Computed values

Formula & Symmetry & Case & measured & Theory & Remark & Result \\
\hline
TiVSe$_2$I$_2$ & Imm2 & - & - & r2SCAN+SOC & - & magnetocrystalline anisotropy K 0.18 MJ/m³; magnetocrystalline anisotropy energy 0.090 meV per magnetic atom; magnetic anisotropy field H$_K$ 2.1 T; hardness parameter κ 2.17; theoretical maximum energy product 10 kJ/m³ \\
HfTaCo$_2$ & Cmcm & - & - & r2SCAN+SOC & - & orbital moment of Ta for a-axis magnetisation -0.058 Bohr magnetons; m$_L$(Hf) with spins along the c direction -0.006 Bohr magnetons; m$_L$(Ta) with spins along the c direction -0.058 Bohr magnetons \\
SrLaY$_2$Co & P4/mmm & - & - & r2SCAN+SOC & - & m$_L$(Y) with spins along the c direction -0.010 Bohr magnetons; orbital moment of Y for a-axis magnetisation -0.006 Bohr magnetons; orbital moment of Co for a-axis magnetisation 0.039 Bohr magnetons \\
Y$_2$CoIn$_8$ & P4/mmm & - & - & r2SCAN+SOC & - & orbital moment of Co for a-axis magnetisation 0.067 Bohr magnetons; m$_L$(Co) with spins along the c direction 0.057 Bohr magnetons \\
VMnPd$_6$ & P4/mmm & - & - & r2SCAN+SOC & - & m$_L$(V) with spins along the c direction 0.021 Bohr magnetons; m$_L$(Mn) with spins along the c direction 0.015 Bohr magnetons; orbital moment of V for a-axis magnetisation 0.020 Bohr magnetons; orbital moment of Mn for a-axis magnetisation 0.015 Bohr magnetons \\
Cu$_3$TeS$_3$Cl & R3m & - & - & DFT-r2SCAN & - & one-dimensional r.m.s. amplitude of vibration of copper atoms at 298 K 0.150 Å; one-dimensional r.m.s. amplitude of vibration of tellurium atoms at 298 K 0.114 Å; one-dimensional r.m.s. amplitude of vibration of sulfur atoms at 298 K 0.110 Å; one-dimensional r.m.s. amplitude of vibration of chlorine atoms at 298 K 0.121 Å \\
cesium aluminate (CsAlO$_2$) & Fd$\bar{3}$m & at 300 K & - & DFT-r2SCAN & - & heat-capacity-weighted anharmonic linewidth-to-frequency ratio in percent 4.4 \\
CsCl-type GdCd & Pm$\bar{3}$m & - & - & DFT-PBEsol & - & resistivity ρ at 300 K 33.0 micro-ohm cm \\
Bi12SiO20 & I23 & on the r2SCAN structure & band gap = 3.25 eV (single crystal, spectroscopic ellipsometry) & an optimally tuned hybrid with spin-orbit coupling & - & calculated energy gap 3.59 eV \\
FeTaTe3 & P21/m & - & - & DFT-r2SCAN & - & T$_{CW}$ -949 K \\
Rb3Ti3O(PO4)3(P2O7) & Pca21 & on the r2SCAN structure & band gap = 3.54 eV (orthorhombic, UV-Vis diffuse reflectance) & G0W0 from r2SCAN, plus r2SCAN's shift by spin-orbit coupling & - & calculated energy gap 5.00 eV \\
CaCoN$_3$ & C2/m & - & - & r2SCAN shifted to the HSE06 gap & - & optical absorption coefficient for vertical transitions at a wavelength of 589 nm 8.0 per μm \\
VFePt6 & P4/mmm & - & - & r2SCAN+SOC & - & m$_L$(Fe) with spins along the c direction 0.075 Bohr magnetons; orbital moment of Fe for a-axis magnetisation 0.061 Bohr magnetons \\
Ca$_2$CuIrO$_6$ & P$\bar{1}$ & - & - & DFT-r2SCAN & - & AFM–PM transition temperature T$_N$ 75 K; molecular-field ordering temperature 114 K; energy width of the spin-wave spectrum 62 meV; minimum spin-wave velocity 6.5 km s⁻¹ \\
Nb$_6$MoPt & I4/mmm & - & - & DFT-r2SCAN & - & main component V$_{zz}$ of the EFG tensor at Pt -2.15 ×10²¹ V/m²; Pt-site field-gradient asymmetry parameter 0.00 \\
RbCl$_2$F$_8$ & C2/m & - & - & DFT-r2SCAN & - & cell volume per atom 15.8 A^3/atom \\
Ca$_2$ZnN$_2$(001) [I4/mmm]/MgAl$_2$O$_4$(100) [Fd$\bar{3}$m] interface & - & - & - & r2SCAN+rVV10 with HSE06 band edges & this method missed its lab check & valence band offset (film relative to the substrate) 3.44 eV; conduction band offset (film relative to the substrate) -2.23 eV \\
strontium germanate (SrGeO$_3$) & P$\bar{1}$ & germanium self-interstitial & - & r2SCAN with HSE06 band edges & further charges may be stable & classical barrier height E$_b$ for radiationless electron capture at defect charge +4 0.39 eV \\
LaIr4B4 & P42/n & - & - & DFT-r2SCAN & - & smallest principal Drude plasma energy ħω_p 1.63 eV; lowest plasmon excitation energy 17.54 eV; spectral width of the indefinite-permittivity range 0.00 eV \\
GaKP4O12 & C2/m, #12 & absolute temperature 300 K & - & DFT-r2SCAN & - & median phonon group velocity (heat-carrying modes, minimum-κ direction) 1.3 km s⁻¹; median lifetime of heat-carrying phonons along the direction of lowest thermal conductivity 2.4 ps \\
MoTe$_2$(001) [P2$_1$/m] contact to GeTe(11$\bar{2}$0) [R3m] & - & - & - & r2SCAN+rVV10 with HSE06 band edges & this method failed a lab check: a barrier's change between two metals on one substrate & p-type Schottky barrier -0.03 eV \\
Ag$_5$Au$_2$Bi & Immm & 197Au Mössbauer spectrum & - & DFT-r2SCAN & - & quadrupole splitting (QS) at the Au site 0.37 mm/s; main component V$_{zz}$ of the EFG tensor at Au 3.07 ×10²¹ V/m²; Au-site field-gradient asymmetry parameter 0.90 \\
AgMgP$_2$O$_7$ & C2 & - & - & DFT-r2SCAN & - & one-dimensional r.m.s. amplitude of vibration of silver atoms at 298 K 0.097 Å; one-dimensional r.m.s. amplitude of vibration of magnesium atoms at 298 K 0.081 Å; one-dimensional r.m.s. amplitude of vibration of phosphorus atoms at 298 K 0.066 Å; one-dimensional r.m.s. amplitude of vibration of oxygen atoms at 298 K 0.093 Å \\
orpiment (arsenic trisulfide) & - & free holes & - & r2SCAN+SOC & - & maximum PF/τ at 900 K 28 ×10¹⁰ W/(m K² s) \\
o-zirconium(IV) nitride & - & - & - & DFT-r2SCAN & - & polaron-renormalised hole mass 1.1 m0 \\
Hf4CoGe & P4/mcc & - & - & r2SCAN+SOC & - & magnetocrystalline anisotropy K 0.19 MJ/m³; magnetocrystalline anisotropy energy 0.13 meV per magnetic atom \\
La2Si2O7 & P21/c & electrons & - & HSE06+SOC & - & (PF/τ)_max (900 K, abs(S) ≥ 100 μV/K) 15 ×10¹⁰ W/(m K² s) \\
VRuRhPt & Pmmm & - & - & DFT-r2SCAN & - & Ru-site field-gradient asymmetry parameter 0.14 \\
HgCd2Se2S & Cmc21 & - & - & r2SCAN+rVV10 & - & Hg a-axis RMS displacement at 298 K 0.189 Å; root mean square displacement (RMSD) of Hg along the crystallographic b axis at 298 K 0.184 Å; rms thermal displacement of Hg atoms parallel to c at 298 K 0.184 Å; Cd a-axis RMS displacement at 298 K 0.150 Å; root mean square displacement (RMSD) of Cd along the crystallographic b axis at 298 K 0.153 Å; rms thermal displacement of Cd atoms parallel to c at 298 K 0.158 Å \\
Ba$_4$La$_3$F$_{17}$ & P1 & barium antisite on the lanthanum site, site 1a at 0.34 0.21 0.91, in the growth that favours it most & - & r2SCAN with HSE06 band edges & further charges may be stable; Its formation energy is below zero at every Fermi level, so either the crystal takes up this defect in bulk, or a competing phase that would limit it isn't listed & ΔE$_f$(q = 0) with the Fermi energy at the VBM -0.15 eV; ΔE$_f$(q = -1) with the Fermi energy at the VBM 2.22 eV \\
IrV$_3$O$_9$ & C2/c & substitutional tungsten impurity at the vanadium site, site 8f at 0.12 0.1 0.18, in the growth that favours it most & - & r2SCAN with HSE06 band edges & further charges may be stable & ΔE$_f$(q = +1) with the Fermi energy at the VBM 0.47 eV \\
molybdenum trioxide (MoO$_3$) & Pna2$_1$ & substitutional tungsten impurity at the molybdenum site, in the growth that favours it most & - & r2SCAN with HSE06 band edges & - & ΔE$_f$(q = 0) with the Fermi energy at the VBM 0.07 eV \\